Computed values

ordered ZnSn0.5Si0.5O3 in R3, #146 | GGA-PBE | hole mass (harmonic mean over directions) 2.148 m_e
HfGe2Si3N8 in Pm, #6 | GGA-PBEsol | static dielectric constant 11
Sr2CuO3 (distrontium cuprate) in Immm, #71, uniaxial strain ∥ [010]: -1.5% | GGA-PBE | volume 15 Å³/atom [measured: unstrained Sr2CuO3 (Immm): volume 14.54 Å³/atom (diffraction)]
rubidium thallium cobalt oxide (RbTl2CoO3) in Pmmn, #59 | r2SCAN meta-GGA | largest spin moment on one atom 2.780 μB
CaC2-type barium carbide | GGA-PBEsol | static dielectric constant 12
δ′-niobium nitride, under uniaxial strain of +3% in the [0001] direction, other dimensions fixed | MACE-MPA-0 (machine-learned potential) | energy relative to the unstrained cell 17.99 meV/atom | uniaxial stress, positive in tension 17.33 GPa
zinc gallium aluminum oxide (ZnGaAlO4) in R3m, #160, under +1.12% shear between [11-20] and [1-100] | GGA-PBEsol | theoretical band gap 1.9 eV
ordered Cd0.25Mg0.75S0.75Te0.25 in P3m1, #156, +1% isotropic strain within the (0001) plane | DFT-LDA | hole mass (harmonic mean over directions) 0.430 m_e
ordered Mg0.5Zn0.5O in P-4m2, #115, -2% isotropic strain within the (001) plane | GGA-PBE (remark: without LO-TO splitting) | highest zone-center phonon 531 cm-1
VReSe2S2, two-dimensional (2D) nanosheet, in-plane uniaxial ε = -1%, ⊥ shortest lattice translation | PET-OMAD-S+D3(BJ) (machine-learned potential) | energy relative to the unstrained cell 0.778 meV/atom | uniaxial stress, positive in tension -0.953 N/m
MgFeClBr3, two-dimensional (2D) nanosheet | GGA-PBEsol | magnetic moment 0.7 μB/atom
ScGe2SbS5 in P3m1, #156 | PET-OMat-S (machine-learned potential) (remark: doubtful: it includes the strain energy of another functional's geometry) | formation energy -0.7 eV/atom
cesium cobalt niobium oxide (CsCoNb2O7) in Pmc2_1, #26 | PBE+U | theoretical gap between filled and empty bands at the mesh's k-points, which can be wider than the band gap (0 if under 0.1 eV) 1.07 eV
potassium barium manganese oxide (KBaMnO3) in Cmce, #64 | PBE+U | largest spin moment on one atom 3.810 μB
strontium cobalt tin oxide (Sr2CoSn2O7) in P-42_1m, #113 | PBE+U | volume 17 Å³/atom
cadmium zinc oxide (CdZn2O3) in Cm, #8, +1.2% isotropic strain within the (001) plane | GGA-PBEsol | longest distance from O to its first shell of neighbours 2.183 Å | strain normal to the (001) plane -1.131 %
ordered Ge0.5Si2.5N4 in I-4, #82, +1.5% isotropic strain within the (001) plane | GGA-PBE | electron effective mass 0.77 m_e
ordered Ga0.8Al0.2As0.6Sb0.4 in Cm, #8 | SevenNet-l3i5 (machine-learned potential) | formation energy -0.3 eV/atom
Co3O2F4 in Pmn2_1, #31 | GGA-PBE (remark: not the ground state; doubtful: the gap is so narrow that the bands may be crossed or inverted) | theoretical band gap 0.1 eV
Ti3V2CN4 in R-3m, #166 | r2SCAN+rVV10 (remark: doubtful: it includes the strain energy of another functional's geometry) | formation energy -1.6 eV/atom
Ca-In compound Ca3In in Fm-3m, #225, -2% isotropic strain within the (001) plane | r2SCAN meta-GGA | density of states within about 0.2 eV of the Fermi level 0.685 states/eV per atom | mean Fermi velocity 4.055 10⁵ m/s | energy relative to the unstrained cell 2.595 meV/atom | mean in-plane stress, positive in tension -0.590 GPa
molybdenum cobalt boride (MoCo2B4) in Immm, #71, -3% isotropic strain within the (010) plane | PET-MAD-S 1.6 (machine-learned potential) | energy relative to the unstrained cell 29.00 meV/atom | mean in-plane stress, positive in tension -19.98 GPa
ordered InGa0.5Al0.5O3 in Cm, #8, uniaxial strain ∥ [100]: +1.2% | MACE-MPA-0 (machine-learned potential) | volume 12 Å³/atom
PdNb2S3Se3, two-dimensional (2D) nanosheet | r2SCAN meta-GGA | lattice constant a 3.338 Å | lattice constant b 18.67 Å | mean distance to the nearest neighbour 2.445 Å | height between the outermost atoms 3.507 Å | shortest distance from Se to its first shell of neighbours 2.452 Å | longest distance from Se to its first shell of neighbours 3.338 Å
Se (selenium) in Pbam, #55 | DFT-LDA (remark: doubtful) | mean Fermi velocity 11.86 10⁵ m/s
ordered In0.5Ga0.5N in Cm, #8 | PBE+D3(BJ) | volume 14 Å³/atom
hafnium molybdenum silicide (HfMoSi) in Pnma, #62, under +2.25% shear between [100] and [010] | GGA-PBE | density of states within about 0.4 eV of the Fermi level 0.432 states/eV per atom
tantalum niobium nitride (TaNb2N3) in Cm, #8, uniaxial strain ∥ [010]: -0.75% | GGA-PBEsol | lattice constant a 7.664 Å | lattice constant b 2.908 Å | lattice constant c 5.841 Å | density 10.67 g/cm³ | mean distance to the nearest neighbour 2.208 Å | shortest distance from Ta to its first shell of neighbours 2.204 Å
magnesium mercury zinc sulfide (MgHg3Zn2S6) in P3m1, #156 | GGA-PBEsol (remark: doubtful: the gap is so narrow that the bands may be inverted) | hole mass (harmonic mean over directions) 0.156 m_e
In6SbAs2P3 in P31m, #157, +1% isotropic strain within the (0001) plane | PBEsol0 | theoretical band gap 0.4 eV
calcium yttrium chromium oxide (CaY2CrO6) in R-3, #148 | GGA-PBEsol | lattice constant a 5.682 Å | lattice constant c 13.36 Å | density 4.880 g/cm³ | mean distance to the nearest neighbour 2.015 Å | shortest distance from Cr to its first shell of neighbours 1.919 Å | longest distance from Cr to its first shell of neighbours 1.919 Å
Cu2CdSiTe4 in I-42m | GGA-PBE (remark: doubtful: the gap is so narrow that the bands may be inverted) | hole mass (harmonic mean over directions) 0.110 m_e